Simulation summary

[r2SCANh] Sr2(VO)3(SeO3)5 [Pnma]: calculated smallest valence-to-conduction band separation at the same k-point = 3.26 eV
[r2SCAN0] Tl2TeI6 [P21/c, No. 14]: calculated smallest valence-to-conduction band separation at the same k-point = 3.15 eV [experimental value: optical gap = 1.47 eV (optical)]
[DFT-HSE06] tetragonal potassium superoxide: calculated smallest valence-to-conduction band separation at the same k-point = 2.04 eV
[B3LYP] C12A7 (Ca12Al14O33) [I-4, No. 82], at the r2SCAN geometry: calculated smallest valence-to-conduction band separation at the same k-point = 3.52 eV [experimental value: Ca12Al14O33 (I-43d): optical gap = 5.0 eV (approximate value, undoped insulating)]
[PBE0] α-strontium metatantalate, at the r2SCAN geometry: calculated smallest valence-to-conduction band separation at the same k-point = 5.62 eV [experimental value: band gap = 4.4 eV (orthorhombic)]
[PBE0] kesterite copper zinc germanium selenide, at the r2SCAN geometry: calculated smallest valence-to-conduction band separation at the same k-point = 1.66 eV [experimental value: band gap = 1.38 eV (powder, diffuse reflectance)]
[DFT-HSE06] NaYTe4O10 [P42/nbc, No. 133]: calculated smallest valence-to-conduction band separation at the same k-point = 4.55 eV
[G0W0@r2SCAN] scheelite SrWO4 [I41/a], on the r2SCAN structure: calculated smallest valence-to-conduction band separation at the same k-point = 7.08 eV